Simulation summary

We ran r2SCAN on Sc3Si5 in P-62m, No. 189 and found that its mean atomic volume is 16.7 Å³/atom.
We ran r2SCAN on Sc5Pt2Pb in I4/mcm, No. 140 (spin polarisation off) and found that its mean atomic volume is 21.5 Å³/atom.
When LiCdCl3 in Pnma is calculated with r2SCAN+rVV10, the mean atomic volume is 22.9 Å³/atom.
We ran HSE06 on Mg2Si2As3P in C2 and found that its mean atomic volume is 22.7 Å³/atom.
When Pt5Ag7 in Pm, No. 6 is calculated with vdW-DF3-opt2, the mean atomic volume is 16.2 Å³/atom.
We ran r2SCAN on Sr5Bi2Sb2 in Cmce, No. 64 and found that its mean atomic volume is 36.8 Å³/atom.
We ran r2SCAN on KGd2CuSe4 in Cmcm, No. 63 and found that its mean atomic volume is 26.2 Å³/atom.
When ScV2O6 in P21 is calculated with r2SCAN+U, the mean atomic volume is 10.6 Å³/atom.
We ran r2SCAN on Nb3Fe20B6 in Fm-3m, No. 225 and found that its mean atomic volume is 10.8 Å³/atom.
We ran r2SCAN+rVV10 on InTeS2 in R-3m, No. 166 and found that its mean atomic volume is 25.2 Å³/atom.
We ran r2SCAN on MgFe2 in Fd-3m, No. 227 and found that its mean atomic volume is 14.5 Å³/atom.
When Cu2SnTe2Se in Imm2, No. 44 is calculated with r2SCAN+rVV10, the mean atomic volume is 26.4 Å³/atom.
We ran r2SCAN on TiTcB2 in Pnma, No. 62 and found that its mean atomic volume is 10.6 Å³/atom.
When Sb4S3 in Pnma, No. 62 is calculated with r2SCAN+D4, the mean atomic volume is 31.4 Å³/atom.
We ran r2SCAN on TaMn2B4 in Immm, No. 71 and found that its mean atomic volume is 8.8 Å³/atom.
Measurements on NaCl (Fm-3m) find a volume of 22.19 Å³/atom (diffraction). When rock-salt NaCl in Fm-3m is calculated with HSE06, the mean atomic volume is 22.5 Å³/atom.